Calculated properties

1. hexagonal Au1 Ce1 Sb1 (P6_3/mmc): r2SCAN (remark: the magnetic order is undecided) maximum magnetic moment on an individual atom 1.10 μ_B, J_s 0.00 T, absolute value of the spin polarization at E_F 0.00 %
2. orthorhombic Au1 Bi2 Pd5 (Pmma): RPBE C adsorption energy (RPBE) 2.50 eV
3. trigonal Hf1 N3 Y2 (P-3m1): r2SCAN mean atomic volume 13.4 Å3/atom
4. monoclinic Ge1 Ir2 Y2 (C2/c): r2SCAN net spin moment 0.00 μB per atom
5. triclinic Na4 O4 Si1 (P-1): r²SCAN+rVV10 mean atomic volume 12.5 Å3/atom; vs expt.: volume = 12.71 Å³/atom (diffraction)
6. orthorhombic Ba1 P16 Pt16 Y15 (Fmm2): r2SCAN shear modulus μ 51 GPa, Young modulus 135 GPa
7. cubic Mo24 Si7 Zn1 (Im-3): r2SCAN net spin moment 0.00 μB per atom
8. double perovskite Ba2YSbO6 (Fm-3m): r2SCAN mean atomic volume 15.0 Å3/atom
9. chalcopyrite CuGaSe2: the study of doping limits (r²SCAN+rVV10, against HSE06's band edges) n-type doping limit below the conduction band minimum 0.55 eV, p-type dopability limit above the valence band edge -0.35 eV
10. tetragonal Ga3 Ta5(100) slab (I4/mcm): r2SCAN surface formation energy 2.73 J m⁻²
11. triclinic F36 Mo3 O4 Sb4 W1 (P1): r²SCAN+rVV10 heat of formation -2.56 eV/atom
12. rhombohedral Co1 O6 Sr4(10-11) slab (R-3c), NSP calculation: r²SCAN+rVV10 work function Φ 4.82 eV